DFT results

CuO (cupric oxide) in Cmce; r2SCAN; calculated band gap 0.00 eV
Zr2GeSi3 in C2/m; rSCAN; average DOS within approximately ±0.4 eV of the Fermi level 0.242 states/eV per atom
Ag2I3 in R-3c, at a pressure of 2 GPa; PBE; average DOS within approximately ±0.2 eV of the Fermi level 1.035 states/eV per atom
SnSSe, 2D form, keeping the MoSSe lattice; HSEsol (remark: doubtful: this k-mesh is coarse for a metal); E_vac − EF 5.25 eV
Ta3NbS8 in Pmm2, +0.5% equibiaxial strain in (010); PBE+D3(BJ); cell parameter a 3.315 Å; cell length b 11.63 Å; c lattice constant 5.751 Å; ρ_calc 6.681 g/cm³; mean NN distance 2.467 Å; shortest Ta–X distance (X in the first shell) 2.457 Å
Sn2HfRuO6 in P4/mmm; WC; average DOS within approximately ±0.2 eV of the Fermi level 0.402 states/eV per atom; spin polarisation in the vicinity of the Fermi level 7.88 %; highest spin magnetic moment among all atomic sites 0.595 μ_B
GeBiSbTe4, sheet; PBE (remark: doubtful); E_vac − E_VBM 4.67 eV
Pt3TeS2Se3, 2D form; rSCAN; electron affinity (EA) 4.41 eV
tetragonal lead titanate, +1.6% equibiaxial strain in (110); PBE0; calculated band gap 3.67 eV
w-BN in P63mc, -2.25% biaxial strain in the (0001) plane; PBE; calculated minimum direct band gap 7.985 eV; vs measured: BN (hexagonal (h-BN), P63/mmc): smallest direct gap 6.4 eV (film, 300 K, photocurrent spectroscopy)
GeZnO2 in P3m1; r2SCAN; volume 15.2 Å³ per atom
Al3Ta3N8 in Pm, +1.5% equibiaxial strain in (001); PBEsol; calculated minimum direct band gap 2.472 eV